Within r2SCAN meta-GGA, Ti2V2Si3Ge [Pm] is found to have a volume of 14.2 A^3/atom.

Within PET-OMat-S (machine-learned potential), ZrAl2Sn [Pmm2] (-1% uniaxial strain along [100]) is found to have a volume of 20.2 A^3/atom.

Nb2W [Fmmm] was studied in MACE-MPA-0 (machine-learned potential), where its volume equals 17.4 A^3/atom.

Sr3Hf2TaO9 [P-3m1] was studied in DFT (PBEsol), where its volume equals 13.5 A^3/atom.

MnCoNi6 [C2/m] (+1% biaxial strain in the (001) plane) was studied in MACE-MPA-0 (machine-learned potential), where its volume equals 11.3 A^3/atom.

Within GFN1-xTB (tight binding), GeSi2N4 [Imma] (-1.2% uniaxial strain along [100]) is found to have a volume of 9.3 A^3/atom.

GaInSb2 [P3m1] was studied in RPBE, where its volume equals 34.2 A^3/atom.

Within optB88-vdW, WMo3STe7 [Pm] is found to have a volume of 26.3 A^3/atom.

BaZrTi2O7 [Imma] was studied in r2SCAN meta-GGA, where its volume equals 12.4 A^3/atom.

Chevrel-phase NaMo6Se8 (+1% biaxial strain in the (10-10) plane) was studied in DFT (PBEsol), where its volume equals 20.4 A^3/atom. When unstrained NaMo6Se8 (R-3) is measured, the volume is 20.66 Å³/atom (300 K, diffraction).

Within DFT (PBE), rock salt LaN [Fm-3m] is found to have a volume of 18.9 A^3/atom. Experiment gives LaN (Fm-3m) a volume of 18.62 Å³/atom (diffraction).

Within r2SCAN meta-GGA, TiHfGe2Si2 [C2] is found to have a volume of 15.9 A^3/atom.

Tl2Ge2Cl3Br3 [P-4m2] was studied in DFT-LDA, where its volume equals 27.9 A^3/atom.

In2PAs [P3m1] was studied in PET-OMat-S (machine-learned potential), where its volume equals 28.0 A^3/atom.

hcp La [P63/mmc] (+2% biaxial strain in the (0001) plane) was studied in DFT (PBE), where its volume equals 38.9 A^3/atom. Experiment gives unstrained La (Fm-3m) a volume of 37.03 Å³/atom (diffraction).

Li2TaNbO6 [R-3] (+1.5% uniaxial strain along [11-20]) was studied in DFT (PBEsol), where its volume equals 10.7 A^3/atom.

Within DFT (PBEsol), Na3V6N11 [P4bm] (-2% uniaxial strain along [100]) is found to have a volume of 13.7 A^3/atom.

Within r2SCAN meta-GGA, zinc-blende GaAs [F-43m] (+1.5% biaxial strain in the (001) plane) is found to have a volume of 23.1 A^3/atom. When unstrained GaAs (F-43m) is measured, the volume is 22.59 Å³/atom (diffraction).

LaYS3 [P3m1] (+0.5% uniaxial strain along [11-20]) was studied in MACE-MPA-0+D3(BJ) (machine-learned potential), where its volume equals 24.5 A^3/atom.

Within DFT (PBEsol), K2HgF4 [I4/mmm] is found to have a volume of 19.5 A^3/atom.

Within DFT-LDA, Sr2HfRuO6 [P4/mbm] (+1% biaxial strain in the (001) plane) is found to have a volume of 12.4 A^3/atom.

CaF2 [P42/mnm] (at 2.5 GPa) was studied in PET-OMat-S (machine-learned potential), where its volume equals 15.9 A^3/atom. Experiment gives CaF2 (Fm-3m) at ambient pressure a volume of 13.50 Å³/atom (100 K, diffraction).

Hf3NbSe8 [C2/m] was studied in vdW-DF-cx, where its volume equals 23.8 A^3/atom.

SiGe [R3] was studied in r2SCAN meta-GGA, where its volume equals 19.4 A^3/atom.

Within DFT (PBE), Na2H2SbCl [Pm] (at 4 GPa) is found to have a volume of 18.1 A^3/atom.

L12 Fe3Ge was studied in DFT (PBEsol), where its volume equals 11.5 A^3/atom. As measured, Fe3Ge (P63/mmc) has a volume of 12.21 Å³/atom (diffraction).

Within RPBE, TaWMo2P4 [Pmm2] (+1.6% biaxial strain in the (001) plane) is found to have a volume of 15.4 A^3/atom.

hieratite (K2SiF6) (+2% biaxial strain in the (001) plane) was studied in PET-OMat-S (machine-learned potential), where its volume equals 16.0 A^3/atom. In experiments on unstrained K2SiF6 (Fm-3m), the volume is 14.99 Å³/atom (diffraction).

Within PET-OMAD-S (machine-learned potential), Hf2NbO6 [P-3m1] is found to have a volume of 10.4 A^3/atom.

Within DFT (PBE), ScNbO4 [P-4m2] (at 8 GPa) is found to have a volume of 10.4 A^3/atom.

Within DFT (PBE), HgPSe2 [R-3m] (at 1.5 GPa) is found to have a volume of 21.8 A^3/atom.

Within DFT (PBEsol), TaTi3Si3Ge [Pm] is found to have a volume of 14.8 A^3/atom.